First-principles data

InGa$_3$N$_4$ (P6$_3$mc, hexagonal), neutral interstitial nitrogen (N$_{i}$), 48-atom cell by r²SCAN → calculated largest gap near E$_F$ 0.659 eV, calculated energy gap between occupied and unoccupied states 0.547 eV; vs lab value: InGa3N4 (alloy, P63mc): band gap = 2.55 eV (film, 105 nm, 295 K, optical transmission)
BAl$_2$As$_2$Sb (Imm2, orthorhombic), (100) surface, 3.9 Å film by LDA → EA 3.8 eV
PdPt2SeS5, sheet by GGA-PBE (remark: doubtful) → EA 4.8 eV
TaNiAl2 (I-4m2), (100) surface, 9.4 Å film by LDA → mean nearest-neighbor separation 2.533 Å, geometric slab thickness excluding atomic radii 7.750 Å, shortest interatomic distance 2.415 Å